Calculated properties

Task: estimate the HSE06, on the structure from r2SCAN result for orthorhombic gadolinium borate (Pnma).
Answer: electronic dielectric constant 3.46

Q: What does r2SCAN+rVV10 give for rhombohedral Pt4YSm3O14 (R-3m)?
A: The formation energy per atom is -2.25 eV atom⁻¹.

Q: What does r2SCAN give for monoclinic Al2W3Si4 (C2)?
A: The modulus of elasticity in shear is 155 GPa and the Young's modulus is 376 GPa.

Task: estimate the PBEsol result for the Na_i defect in trigonal ordered Na2Ba0.75Sr0.25MgP2O8 (P-3).
Answer: binding energy of an extra sodium atom to the host lattice -3.22 eV, insertion voltage V_ins (one Na atom added) -3.22 V, volume change on inserting one Na atom 39.1 Å³, ΔM_tot of the cell on adding one Na atom 0.00 Bohr magnetons and onset potential for sodium insertion -3.22 V

Task: estimate the r2SCAN, from the Fermi surface result for C15 HfCo2 (Fd-3m).
Answer: mean intraband plasma frequency 3.25 eV

Task: estimate the r2SCAN result for orthorhombic Ba2BiO6As (Cmc21).
Answer: modulus of elasticity in shear 15 GPa and Young's modulus 42 GPa

Task: estimate the HSE06 result for cubic samarium pyrogermanate (Fd-3m) (remark: 4f levels left out).
Answer: calculated energy band gap 4.76 eV

Q: What does r2SCAN+rVV10 give for hexagonal actinium iodide (12-30) (P63/m)?
A: The γ_surf is 0.20 J m-2.

Task: estimate the r2SCAN+U result for orthorhombic V3Sc4SiO16 (C222) (remark: the magnetic order is undecided).
Answer: largest atom-resolved magnetic moment 0.16 Bohr magnetons, μ_0M_s 0.04 T, absolute spin polarisation at the Fermi level 84 % and energy of the lowest non-ferromagnetic order relative to the ferromagnetic state 1 meV per magnetic atom

Q: What does r2SCAN+rVV10 give for α-quartz-type gallium arsenate (P3121)?
A: The volume per atom is 13.3 A^3/atom.
Measurements on it find a volume of 13.63 Å³/atom (293 K, diffraction).

Q: What does r2SCAN give for CsBaMnCrN4 (Pbcm)?
A: The modulus of elasticity in shear is 23 GPa and the Young's modulus is 61 GPa.

Q: What does r2SCAN give for W2Co3Ru3 (P-6m2)?
A: The modulus of elasticity in shear is 140 GPa and the Young's modulus is 357 GPa.